When cubic Co3PtN (space group No. 221) (-2% biaxial strain in the (001) plane) is calculated with PBEsol, the net spin moment is 0.97 μB per atom. We ran PBEsol on CsCl-type FeV (-2% biaxial strain in the (001) plane) and found that its net spin moment is 0.37 μB per atom. As measured, unstrained FeV (CuZn type, Pm-3m) has a saturation moment per atom of 0.49 μB (0 K, ordered state). When orthorhombic FeNi4 (space group No. 71) (+1.5% biaxial strain in the (100) plane) is calculated with PBEsol, the net spin moment is 1.03 μB per atom. As measured, unstrained Fe0.2Ni0.8 (alloy, Fm-3m) has a saturation moment per atom of 1.03 μB (magnetisation). We ran PBEsol on cubic CoMn (space group No. 221) and found that its net spin moment is 1.99 μB per atom. We ran optB88-vdW on tetragonal Mn4Ru2Al3Ga3 (space group No. 139) and found that its net spin moment is 0.84 μB per atom. We ran AM05 on B2 ZnMn (space group No. 221) (on the lattice of TaMn) and found that its net spin moment is 1.55 μB per atom. We ran vdW-DF-C09 on orthorhombic NbCoNiSi2 (space group No. 22) and found that its net spin moment is 0.03 μB per atom. When cubic VRuIrGa (space group No. 216) is calculated with PBEsol+SOC, the net spin moment is 0.24 μB per atom. When monoclinic VMn2 (space group No. 12) is calculated with PBEsol, the net spin moment is 0.06 μB per atom. We ran LDA on TaCr2SiC4 (space group P3m1) (at 4.5 GPa) and found that its net spin moment is 0.24 μB per atom. We ran HSE06 on Cs2CoClF5 (space group I4mm) and found that its net spin moment is 0.11 μB per atom. We ran r2SCAN on orthorhombic iron disilicide (space group No. 69) and found that its net spin moment is 0.00 μB per atom. We ran r²SCAN-L on orthorhombic NdRh2Pt3 (space group No. 65) and found that its net spin moment is 0.51 μB per atom. We ran PBEsol on monoclinic MnF2Cl2 (space group No. 13) (at 4.5 GPa) and found that its net spin moment is 0.60 μB per atom. When tetragonal V6Mn4CoPd (space group No. 139) is calculated with BLYP (remark: doubtful), the net spin moment is 0.06 μB per atom. When orthorhombic NiCu (space group No. 59) is calculated with AM05, the net spin moment is 0.13 μB per atom. When beta-NiMn (+3% uniaxial strain along [001]) is calculated with rMS-RPBEl, the net spin moment is 2.33 μB per atom. We ran HISS on cubic Ba2TiMnO6 (space group No. 225) (on the lattice of Ba2ZrMnO6) and found that its net spin moment is 0.30 μB per atom. When tetragonal Ba2CrVSO5 (space group No. 107) is calculated with WC (remark: not the ground state), the net spin moment is 0.30 μB per atom. When hexagonal Ni2Ir (space group No. 187) is calculated with optB88-vdW, the net spin moment is 0.26 μB per atom. When rhombohedral YFeB2O6 (space group No. 148) is calculated with r2SCAN (remark: not the ground state), the net spin moment is 0.50 μB per atom. We ran MS-B86bl on rhombohedral TiV2MoO6 (space group No. 146) (+1.2% biaxial strain in the (11-20) plane) (remark: doubtful) and found that its net spin moment is 0.20 μB per atom. When tetragonal Ba3Ti2Se6 (space group No. 139) is calculated with MS-B86bl (remark: doubtful), the net spin moment is 0.16 μB per atom. We ran r²SCAN+rVV10 on MnO (space group Cmc21) and found that its net spin moment is 0.00 μB per atom.